With HSE, we obtain for manganese monoboride (space group I41/amd, no. 141) a computed band gap of 0.00 eV. When MnB (Pnma) is measured, the band gap is 0 eV (a metal, no gap).
With TASK, we obtain for wurtzite ZnTe (space group P63mc) (-3% biaxial strain in the (11-20) plane) a computed band gap of 2.32 eV. When ZnTe (P63mc) is measured, the band gap is 2.3 eV (nanostructure, micro-photoluminescence of single nanowires at room temperature).
Calculations on SrPb5Te6 (strontium lead telluride) (space group C2/m, no. 12) (+3% biaxial strain in the (001) plane, other dimensions held) with revPBE0 yield a computed band gap of 2.21 eV.
With GGA-PBEsol, we obtain for KAgCl3 (potassium silver chloride) (space group R-3c, no. 167) (started as R-3c) a computed band gap of 0.00 eV.
Calculations on Hf3TiTa4Si4 (hafnium titanium tantalum silicide) (space group Amm2, no. 38) (-3% uniaxial strain along [010], other dimensions held) with DFT-LDA yield a computed band gap of 0.00 eV.
With HSE, we obtain for As3Ga5NP (space group Cm, no. 8) a computed band gap of 0.70 eV.
With GGA-PBEsol, we obtain for FeB-type TiSi (space group Pnma) (+6.75% shear strain between [001] and [010]) a computed band gap of 0.00 eV. Measurements on unstrained TiSi (Pnma) find a band gap of 0 eV (metallic, no gap).
With HSE, we obtain for Ta3W3Cr2 intermetallic (space group Immm, no. 71) (on the lattice of Ta3W3Mo2) a computed band gap of 0.00 eV.
Calculations on AlFSe (space group P-1, no. 2) (on the lattice of AlTeF) with DD-RSH-CAM yield a computed band gap of 4.74 eV.
Calculations on Ga3Se2S (space group P3m1) (+0.75% biaxial strain in the (0001) plane) with PBEsol+D3(BJ) yield a computed band gap of 0.70 eV.
With r²SCAN, we obtain for As4Mg2SiSn (space group I-4, no. 82) (+1% biaxial strain in the (100) plane) a computed band gap of 1.50 eV.
With HSE, we obtain for Cd3MgSSe3 (space group P3m1, no. 156) a computed band gap of 2.00 eV.